DFT results

cubic LaInF6 [Fm-3m, No. 225], +2% biaxial strain in the (001) plane / DFT-PBEsol / energy relative to the unstrained cell 10.03 meV/atom / mean in-plane stress, positive in tension 3.602 GPa
Nb3Mo5 [Fmmm] / hybrid DFT (HSE06) / energy of formation -0.10 eV per atom
cubic ordered Mg2Sn0.5Si0.5O4 [F-43m, No. 216] / DFT-PBEsol / static permittivity 9.5
tetragonal MgRu2Ge2 [I4/mmm, No. 139] / optB88-vdW / volume 17.7 Å³ per atom
tetragonal ZnAlBO4 [I-4, No. 82], at 4 GPa / r2SCAN+D3(BJ)-ATM / mean electronic relative permittivity 2.978 / long-wavelength refractive index (mean over directions) 1.726 / birefringence (extraordinary less ordinary index) -0.005
monoclinic ordered Hg0.25Zn0.75Te0.25S0.75 [Cm, No. 8] / Stillinger-Weber (force field) / transverse speed of sound in a polycrystal 2.305 km/s / elastic Debye temperature 269.1 K
orthorhombic iron monoaluminide [Imma, No. 74] / DFT (r2SCAN) / density of states within about 0.2 eV of the Fermi level 0.550 states/eV per atom / mean Fermi velocity 3.984 10⁵ m/s / spin polarisation near the Fermi level -52.25 % / largest spin moment on one atom 2.416 μB [measured: FeAl (Pm-3m): ordered moment 0 μB (for Fe)]
triclinic ordered SiMo0.5W0.5O5 [P-1, No. 2] / r2SCAN+D3(BJ) / mean electronic relative permittivity 4.874 / long-wavelength refractive index (mean over directions) 2.208